SrKBr$_{3}$ [No. 127] by PBE -> ρ 3.045 g/cc, average nearest-neighbour interatomic distance 3.129 Å, a-axis length 8.162 Å, c-axis lattice parameter 5.999 Å, mean distance between the bromine site and the 2 closest atoms 3.029 Å
WMoCo6 [P-6m2], +2% uniaxial strain along [0001] by PET-OMat-S (machine-learned potential) -> average volume per atom 11.6 Å³ per atom
SnGe [F-43m] by PBE (remark: without LO-TO splitting) -> highest Γ-point phonon frequency 216 cm-1
ZnMg$_{2}$O$_{3}$ [No. 164], uniaxial [0001] strain of -1.5%, laterally clamped by PBEsol+D3(BJ) -> lowest optical-branch frequency at the BZ center (negative for an imaginary mode) 155.9 cm-1, one-third of the trace of the high-frequency dielectric tensor 3.728, zero-frequency electronic refractive index (directional average) 1.931, birefringence n$_{∥}$ − n$_{⊥}$ relative to the optic axis -0.026
Al$_{3}$ScC$_{3}$ [No. 194], +0.5% uniaxial strain parallel to [0001] by PBEsol -> average volume per atom 11.6 Å³ per atom [measured: unstrained Al3ScC3 (P63/mmc): volume 11.68 Å³/atom (diffraction)]
Lu2CrAl8 [P4/mmm] by PBE -> largest atomic spin magnetic moment 2.090 μB
InGaZnO4 [R3m], -2% biaxial strain in the (0001) plane by PBE -> m$_{e}$* 0.19 m_e [measured: unstrained InGaZnO4 (amorphous): electron mass 0.34 m_e]
TaTi$_{2}$HfSi$_{4}$ [No. 47], at 12 GPa by r2SCAN -> average volume per atom 14.4 Å³ per atom
Zr2Si3C3Sn2 [P3m1] by rev-vdW-DF2 -> average volume per atom 16.5 Å³ per atom
V2RuFe3P12 [P2/m] by PBE -> E$_{f}$ -0.45 eV per atom
ordered Rb$_{0.6}$Na$_{0.4}$Br [No. 139], biaxially strained by +4.5% in the (001) plane by PBE -> computed band-gap energy 3.68 eV
MoTiN$_{2}$ [No. 164], at 5 GPa by PBEsol -> lowest optical-branch frequency at the BZ center (negative for an imaginary mode) 239.8 cm-1